{"formula": "ordered In0.25Ga0.75N", "sg": "Pmn21, orthorhombic", "xc": "DFT-HSE06", "calculated band gap Eg [eV]": 2.38, "experiment": "In0.25Ga0.75N (alloy, P63mc): band gap 2.55 eV (film, 105 nm, 295 K, optical transmission)"}
{"formula": "Zr3TiO8", "sg": "Fmm2", "xc": "an optimally tuned hybrid (PBE-based, with a spin-orbit correction)", "calculated difference between the minimum direct gap and the fundamental gap with the optimally tuned hybrid functional [eV]": 0.07}
{"formula": "LaMg4Zn2", "sg": "Pnnm, orthorhombic", "xc": "DFT-r2SCAN", "calculated band gap Eg [eV]": 0.00}
{"formula": "Hf4GaGe", "sg": "I422, tetragonal", "xc": "DFT-r2SCAN", "enthalpy of formation [eV/atom]": -0.61}
{"formula": "Bi2W2O9", "sg": "Pbcn, orthorhombic", "xc": "DFT-HSE06", "calculated band gap Eg [eV]": 3.47, "experiment": "Bi2W2O9 (aurivillius-like): band gap 3.0 eV"}
{"formula": "zincblende MgTe", "xc": "r²SCAN+rVV10", "crystal density [g/cm3]": 3.78, "energy relative to competing phases [meV per atom]": -492, "E_coh per atom [eV/atom]": 3.19, "experiment": "MgTe (phase not stated): cohesive energy 571 kJ/mol (heats of formation); MgTe (wurtzite, P63mc): density 3.85 g/cm³"}
{"formula": "In3AsSe2S", "sg": "Pmn21, orthorhombic", "xc": "r²SCAN+rVV10", "enthalpy of formation [eV/atom]": -0.57}
{"formula": "rock-salt BaSe", "xc": "r²SCAN+rVV10", "net magnetization [μB/atom]": 0.00}
{"formula": "ScZr2Sb", "sg": "I-4, tetragonal", "xc": "DFT-r2SCAN", "calculated band gap Eg [eV]": 0.00}
{"formula": "BaNi2F6", "sg": "P-31m, trigonal", "case": "temperature: 300", "xc": "Boltzmann equation in the hybrid HSE06", "remark": "without scattering by spins", "average lattice thermal conductivity at 300 K from the Boltzmann transport equation (HSE06) [W/(m·K)]": 3.17, "lattice thermal conductivity along the least conductive direction at 300 K (BTE, HSE06) [W/(m·K)]": 2.73, "HSE06 Boltzmann-transport lattice thermal conductivity anisotropy (highest/lowest direction) at 300 K": 1.24}
{"formula": "Tm2CuO4", "sg": "P21/c, monoclinic", "xc": "r²SCAN+U", "crystal density [g/cm3]": 9.26, "energy relative to competing phases [meV per atom]": 23}
{"formula": "ABW-type RbAlSiO4", "xc": "DFT-r2SCAN", "net magnetization [μB/atom]": 0.00}